Computed values

## KCuH2 (I-42d)
derived from a search for surface states (r²SCAN) results
bulk bandgap retention at the surface with a semilocal functional: 80 %

## SrOsO₅ (P2₁/c), gap: G0W0
the Bethe-Salpeter equation (on r²SCAN's bands, from G0W0's gap) results
theoretical lowest dipole-allowed excitonic transition energy (using the G_0W_0 gap): 2.56 eV

## SiO2: α-quartz with 1 C, 1 Na and 1 O added, in charge state +1, structure edc9e0
Our DFT code (PBEsol) results
energy difference ΔE with respect to the starting configuration: 0.73 eV

## ThCu₂P₂ (P3̄m1)
HSE06 results
theoretical band gap: 0.35 eV

## (110)-oriented SrCoN surface (Cmcm)
r2SCAN results
r2SCAN E_act for surface dissociation of NH₃ (gas-phase initial state): 0.00 eV
NH₃ dissociation barrier relative to the adsorbed molecule at the r2SCAN level: 0.22 eV
r2SCAN transition-state energy for NH₃ dissociation: -0.47 eV
molecular NH₃ adsorption energy (DFT, r2SCAN): -0.69 eV
NH₃ dissociated-state energy with the fragments next to each other (r2SCAN meta-GGA): -0.81 eV

## GdNiBC (P4/nmm), (001) surface
RPBE results
adsorption energy of atomic carbon at the GGA-RPBE level: 2.06 eV
adsorption energy of atomic oxygen at the GGA-RPBE level: -0.41 eV
difference in energy of adsorption (C minus O) at the GGA-RPBE level: 2.47 eV

## AcPdAlSi2 (I4mm), (100) surface
r2SCAN results
surface energy γ: 0.99 J/m2

## ThCoSi (I41md)
r²SCAN+rVV10 results
maximum magnetic moment on an individual atom: 0.75 μB
magnetization: 0.15 T
abs((N_↑ − N_↓)/(N_↑ + N_↓)) at E_F: 2 %
energy by which FM order is favored over the best competing order: 11 meV per magnetic atom

## Ac2AsTe (R-3m), (10-14) surface
r2SCAN results
work function φ: 2.50 eV

## Nd4CdS5F4 (P4/nmm)
r2SCAN results
formation energy from the elements: -2.98 eV/atom

## α-PbO2-type GeO₂
r2SCAN results
cell volume per atom: 9.1 Å³/atom
experimental value: GeO2 (P42/mnm): volume = 9.21 Å³/atom (diffraction)

## GeMe2(SMe)(OMe), 200 °C
B3LYP-D3(BJ) saddle energies with OrbMol vibrations in transition-state theory results
log₁₀ S (selectivity for oxide): 1.14

## NdIrSi (I41md)
r2SCAN results
remark: 4f levels left out
theoretical band gap: 0.00 eV

## Nb-doped MoSe₂ (10^20 cm⁻³) grown at 1100 °C with an anion share of 0.7
VASP (PBEsol with hybrid band edges) results
base-10 logarithm of the hole concentration per cm³: 19.07
acceptor ionization energy: 0.147 eV
solid solubility as log10(atoms/cm³): 20.77
supersaturation of the dopant: -0.573 eV

## delafossite CuAlO₂ (R3̄m)
r2SCAN results
remark: no self-trapped carrier was found
self-trapping energy E_ST of a hole: 0.00 eV

## Y₂O₂Te (P3̄m1)
r2SCAN results
weighted surface energy of the Wulff shape: 0.50 J/m2
relative area of the most exposed facet family in the Wulff construction: 96 %
flatness of the Wulff construction: 1
elongation of the Wulff polyhedron: 1.47
ECS sphericity: 0.79
formation energy E_f of 5 nm NPs: -3.078 eV/atom